Simulation summary

tetragonal GeS2 (space group I-42d), (1 1 0) surface, 7.9 Å film
functional: DFT-HSE06
calculated bandgap: 3.0 eV
observed: bulk GeS2 (amorphous): optical gap 3.2 eV (298 K, approximate)

CdSiBi2 (space group I-42d), (110) surface, 11.5 Å film
functional: HSEsol
calculated bandgap: 0.5 eV

ZnCdSSe (space group P3m1)
functional: DFT-HSE06
calculated bandgap: 1.6 eV
observed: Cd0.5Zn0.5S0.5Se0.5 (wurtzite, P63mc): band gap 2.43 eV (film, 300 K, optical transmission)

NiCoBaAs2 (space group I-4m2), (1 0 0) surface, 7.9 Å film
functional: DFT-PBEsol
calculated bandgap: 0.0 eV

GaInSeTe (space group R3m), ultrathin sheet, 2 layers
functional: PBE+D3(BJ)
calculated bandgap: 1.0 eV

Ge-III, (0 0 1) surface, 8.9 Å film, hydrogen-capped
functional: DFT-r2SCAN
calculated bandgap: 1.6 eV

GeSb2Se2Te2 (space group R3m)
functional: DFT (LDA)
calculated bandgap: 0.2 eV

Pb3SnC2Ge2 (space group P3m1)
functional: DFT-PBE
calculated bandgap: 0.0 eV

Al3As2Sb (space group Imm2)
functional: WC
calculated bandgap: 1.1 eV

CuAgLa (space group P-6m2), (11-20) surface, 11.5 Å film
functional: DFT-PBE
calculated bandgap: 0.0 eV

fcc Au
functional: WC
calculated bandgap: 0.0 eV
observed: band gap 0 eV (a metal, no gap)

BiLiO3 (space group R-3)
functional: HSEsol
calculated bandgap: 2.6 eV
observed: BiLiO3 (Pccn): optical gap 1.8 eV (diffuse reflectance)